Simulation summary

Formula	Symmetry	System	observed	Theory	Remark	Result
FeCo5Ni12	Cmmm	(010)-oriented surface, 10.5 Å thick film	-	DFT (r2SCAN)	-	theoretical bandgap energy 0.00 eV
La6SiP2Se3	C2/m	-	-	DFT-LDA	-	average DOS within approximately ±0.4 eV of the Fermi level 0.323 states/eV per atom
rock-salt neptunium monosulfide	-	-	ordered moment 0.9 μB (for Np, 4.2 K)	r2SCAN+SOC	-	average DOS within approximately ±0.4 eV of the Fermi level 1.362 states/eV per atom; maximum site-projected spin moment 3.369 Bohr magnetons; largest absolute orbital contribution to an atom's magnetic moment 1.537 Bohr magnetons
Nb5C4N	R-3m	neutral nitrogen-on-carbon antisite defect (site 2 of 2), 40-atom supercell	-	hybrid DFT (HSE06)	-	average DOS within approximately ±0.4 eV of the Fermi level 0.318 states/eV per atom
Sr2Pt4Si3	I-4m2	(100)-oriented surface, 6.2 Å thick film	-	DFT (PBEsol)	-	surface energy 1.23 J m⁻²
MgAgCu2	I4/mmm	(100) surface, 5.8 Å film	-	DFT-LDA	-	average DOS within approximately ±0.2 eV of the Fermi level 0.337 states/eV per atom
aluminum antimonide	P42/mnm	-	AlSb (F-43m): volume 28.86 Å³/atom (diffraction)	DFT (r2SCAN)	-	atomic volume 31.1 Å^3/atom
Ba2Sr7	P-3m1	neutral barium monovacancy, 36-atom supercell	-	DFT (r2SCAN)	-	average nearest-neighbor outward relaxation at the defect site -0.205 Å; maximum host-atom displacement 0.243 Å
Ni2Sn	P63/mmc	palladium substitutional on nickel (11-fold site), 1 of 24 replaced	-	DFT-LDA	doubtful: it includes the strain energy of another functional's geometry	substitutional energy 0.01 eV
Cr2TiTa2C5	R3m	-	-	DFT (r2SCAN)	not the ground state	average DOS within approximately ±0.4 eV of the Fermi level 0.311 states/eV per atom; DOS spin polarization near E_F 30.79 %; maximum site-projected spin moment 2.266 Bohr magnetons
Ba5SbP2	Fmmm	neutral Sb vacancy, 32-atom cell	-	vdW-DF-cx	-	average DOS within approximately ±0.4 eV of the Fermi level 0.566 states/eV per atom
CoNiW2P4	P-3m1	(10-10)-oriented surface, 8.6 Å thick film	-	HISS	-	work function Φ 5.22 eV